Simulation summary

Within LDA, MnRhPtAl (space group F-43m) is found to have a heat of formation of -0.6 eV atom⁻¹. Within r2SCAN+rVV10, TaCo2Ni (space group P4/mmm) is found to have a heat of formation of -0.2 eV atom⁻¹. Au2SnSb (space group R-3m) was studied in r2SCAN, where its heat of formation equals -0.1 eV atom⁻¹. Within HSE06, rhombohedral WRu3C4 (space group R3m, rhombohedral) is found to have a heat of formation of 0.5 eV atom⁻¹. monoclinic PdTeIBr (space group P21/m, monoclinic) was studied in r2SCAN+rVV10 (remark: doubtful: it includes the strain energy of another functional's geometry), where its heat of formation equals -0.5 eV atom⁻¹. Within MACE-MPA-0 (machine-learned potential), cubic TiVMoPt (space group F-43m, cubic) is found to have a heat of formation of -0.5 eV atom⁻¹. Within r2SCAN, orthorhombic HfTiSi (space group Fmmm, orthorhombic) is found to have a heat of formation of -0.7 eV atom⁻¹. Within LDA, tetragonal AuIn2 (space group P4/nmm, tetragonal) (remark: doubtful: it includes the strain energy of another functional's geometry) is found to have a heat of formation of 0.0 eV atom⁻¹. In the lab, AuIn2 (Fm-3m) shows a formation enthalpy of -18 kcal/mol (298.15 K). orthorhombic Ta2WCO2 (space group Amm2, orthorhombic) was studied in OFR2 (remark: doubtful: it includes the strain energy of another functional's geometry), where its heat of formation equals -1.0 eV atom⁻¹. SrIn2O4 (space group P21/m) was studied in SevenNet-0 (machine-learned potential), where its heat of formation equals -2.0 eV atom⁻¹. monoclinic Si2GeC (space group Cm, monoclinic) was studied in LDA, where its heat of formation equals 0.3 eV atom⁻¹. tetragonal SrAu2ZnGa (space group I-4m2, tetragonal) was studied in r2SCAN+D3(BJ) (remark: doubtful: it includes the strain energy of another functional's geometry), where its heat of formation equals -0.6 eV atom⁻¹. TiAuZnSi (space group Pmmm) was studied in RPA@r2SCAN, where its heat of formation equals -0.3 eV atom⁻¹. rhombohedral ordered Mg0.5Zn0.5Se (space group R3m, rhombohedral) was studied in PBEsol, where its heat of formation equals -0.9 eV atom⁻¹. Within r2SCAN, BaZn2AlSn (space group I4mm) is found to have a heat of formation of -0.4 eV atom⁻¹. orthorhombic Ca2Hf3ZrIr4 (space group C222, orthorhombic) was studied in PET-OMAD-S (machine-learned potential), where its heat of formation equals -0.7 eV atom⁻¹. trigonal Zr4Si2CN (space group P-3m1, trigonal) was studied in LDA (remark: doubtful: it includes the strain energy of another functional's geometry), where its heat of formation equals -1.2 eV atom⁻¹. cubic Ba3PCl3 (space group Pm-3m, cubic) was studied in LDA, where its heat of formation equals -2.1 eV atom⁻¹. monoclinic Cu2ZnSiSSe3 (space group Cm, monoclinic) was studied in r2SCAN+D3(BJ), where its heat of formation equals -0.5 eV atom⁻¹. orthorhombic Zn2HfO4 (space group Imma, orthorhombic) was studied in r2SCAN+rVV10, where its heat of formation equals -2.5 eV atom⁻¹. monoclinic Rb4AuI2Cl (space group P2/m, monoclinic) was studied in SevenNet-l3i5+D3(BJ) (machine-learned potential), where its heat of formation equals -1.4 eV atom⁻¹. Within PET-OMat-S (machine-learned potential), tetragonal tungsten diselenide (space group P42/mnm, tetragonal) is found to have a heat of formation of -0.1 eV atom⁻¹. When WSe2 (P63/mmc) is measured, the formation enthalpy is -185.3 kJ/mol (298 K). hexagonal NbIrZn (space group P-62m, hexagonal) was studied in r2SCAN, where its heat of formation equals -0.5 eV atom⁻¹. rhombohedral Ni3Ag2AuIn6 (space group R-3, rhombohedral) was studied in optB86b-vdW (remark: doubtful: it includes the strain energy of another functional's geometry), where its heat of formation equals -0.1 eV atom⁻¹. tetragonal Nb2W (space group I4/mmm, tetragonal) was studied in MACE-MPA-0 (machine-learned potential), where its heat of formation equals 0.0 eV atom⁻¹. hexagonal Zr4InB2S (space group P-6m2, hexagonal) was studied in mBEEF (remark: doubtful: it includes the strain energy of another functional's geometry), where its heat of formation equals -0.9 eV atom⁻¹. orthorhombic nickel digermanide (space group Pnnm, orthorhombic) was studied in HSE06, where its heat of formation equals -0.1 eV atom⁻¹. Within MS2, NaLaTe2 (space group R3m) (remark: doubtful: it includes the strain energy of another functional's geometry) is found to have a heat of formation of -1.4 eV atom⁻¹. Within r2SCAN, trigonal NaCuCdS2 (space group P3m1, trigonal) is found to have a heat of formation of -0.8 eV atom⁻¹. MgIn2Cl4 (space group C2/m) was studied in LDA (remark: doubtful: it includes the strain energy of another functional's geometry), where its heat of formation equals -1.4 eV atom⁻¹. Within PBEsol, tetragonal HfRh4Zn2Al (space group P4/mmm, tetragonal) is found to have a heat of formation of -0.8 eV atom⁻¹. Hf2CS MAX phase was studied in SOGGA, where its heat of formation equals -1.5 eV atom⁻¹.